First-principles data

crystal; space group; case; theory; remark; calculated bandgap [eV]; experiment
NaLiNb2O6; R3; at 4.5 GPa; DFT (PBE); -; 3.2; -
ordered GaP0.5As0.25Sb0.25; R3m, #160; -; HSE06 hybrid DFT; -; 0.4; -
WMoZn12; R-3m; -4.5% biaxial strain in the (0001) plane, other dimensions held; DFT (PBE); -; 0.0; -
zinc monoselenide (ZnSe); P6422, #181; -; DFT (PBEsol); -; 0.4; ZnSe (F-43m): band gap 2.6 eV (300 K)
zinc-blende GaP; F-43m; +0.8% biaxial strain in the (001) plane; GW (G0W0@PBE); -; 1.9; unstrained GaP (zinc-blende, F-43m): band gap 2.3 eV (indirect)
Ba2BiTaO6; Pmm2, #25; +1.5% biaxial strain in the (001) plane; HSE06@PBE; -; 3.0; Ba2BiTaO6 (R-3): band gap 3.2 eV (film, 40 nm, optical absorption)
ordered Sn0.875Si0.125; P3m1, #156; +0.75% biaxial strain in the (10-10) plane; PBE0; doubtful: the step to a band edge, which was taken from another method's bands, may not hold here; 0.2; -
ZnSnS2; P4mm, #99; -; HSE06 hybrid DFT; -; 0.0; -
Mg6S3Te2Se; P31m, #157; -0.5% biaxial strain in the (0001) plane; vdW-DF-C09; -; 2.0; -
CdSnO2; P4mm, #99; -; HSE06@PBE; -; 1.1; -
In4GaNAs4; I4mm, #107; -; DFT-LDA; -; 0.0; -
Ag3AsSe3; R3c, #161; -3% biaxial strain in the (0001) plane, other dimensions held; HSE06@PBE; -; 1.2; -
TaVO5; C2/m, #12; on the lattice of TaNbO5; PBE+U; -; 0.9; -
2H-tungsten(IV) selenide; -; +2% uniaxial strain along [1-100], other dimensions held; optB88-vdW; -; 0.9; unstrained WSe2 (2H, P63/mmc): band gap 1.2 eV
InPS4; I-4; +2% biaxial strain in the (001) plane; RPBE+D3(BJ); -; 2.4; unstrained InPS4 (I-4): band gap 3.44 eV
Ga3PAsBi; Imm2; on the lattice of In3PAsBi; DFT (PBEsol); -; 0.0; -
RbBr; P63/mmc; -; GW (G0W0@PBE); -; 6.7; RbBr (Fm-3m): band gap 7.7 eV (single crystal)
In2AsPO8; C2; -; PBE0@PBE; -; 4.6; -
FeZnTe2; P-4m2, #115; -; r2SCAN meta-GGA; -; 0.2; -
2H-molybdenum(IV) telluride; -; +3% biaxial strain in the (0001) plane; GW (G0W0@PBE); -; 0.8; unstrained MoTe2 (P63/mmc): band gap 1.0 eV (indirect, bulk)
defect chalcopyrite cadmium gallium telluride; -; +3.6% biaxial strain in the (001) plane, other dimensions held; DFT (PBEsol); -; 1.0; -
2H-WSSe; P63mc; -; PBE+D3(BJ); -; 0.8; WSSe (P3m1): optical gap 1.84 eV (film, 1 layer, photoluminescence band centre)
In6PAs5; Pm; +4.5% shear strain between [001] and [100]; HSE06 hybrid DFT; -; 0.4; -
ordered Pt3Ge0.5Si0.5; P4/mmm, #123; at 1.5 GPa; vdW-DF-cx; -; 0.0; -
tetragonal BaTiO3; P4mm; -; PBE0; -; 4.0; band gap 3.1 eV (powder, diffuse reflectance)
KLaTe2; R-3m, #166; -; PBE0@PBE; -; 2.8; -
lutetium orthoaluminate (LuAlO3); Cm, #8; -; DFT (PBE); -; 2.3; -
CdTeMoO6; P-421m; +2.4% biaxial strain in the (001) plane, other dimensions held; HSE06@PBE; -; 4.6; unstrained CdTeMoO6 (tetragonal, P-421m): band gap 3.59 eV
ordered In0.25Ga0.75S; P3m1, #156; -; PBE0; -; 2.8; -
CdVO2S; P4/mmm; -; DFT-LDA; -; 0.0; -
YNi2Al3; P6/mmm, #191; -; MS2; -; 0.0; -
WCrO6; P4/mmm; -; revPBE; -; 0.0; -